1. TiMoSeTe₃ (P3m1): DFT (r2SCAN) (remark: doubtful: it includes the strain energy of another functional's geometry) ΔHf -0.56 eV per atom
2. Pb5SnS6 (C2/m): TASK computed electronic band gap 1.06 eV
3. Ba2Ga (I4/mcm): DFT-PBEsol lowest zone-centre optic mode frequency (negative when imaginary) -72.62 cm^-1
4. Mn₃N (P6₃22): hybrid DFT (HSE06) (remark: not the ground state) computed electronic band gap 0.00 eV
5. delta-TaNO, (001)-plane biaxial strain: -1.5%: DFT (r2SCAN) (remark: without LO-TO splitting) top zone-centre optical mode 786 cm^-1 [expt.: unstrained TaNO (P21/c): highest zone-centre phonon = 835 cm⁻¹ (powder, Raman at ambient conditions)]
6. TaSi3Ge4 (Pm): DFT (LDA) density of states within about 0.2 eV of the Fermi energy 0.518 states/eV per atom
7. BaPbW₂O₈ (I-4m2): r²SCAN+rVV10 (remark: doubtful) directional harmonic mean hole mass ⟨1/mh*⟩⁻¹ 1.105 mₑ
8. Cu₂SiSe₃ (Cmc2₁): rMS-RPBEl ΔHf -0.18 eV per atom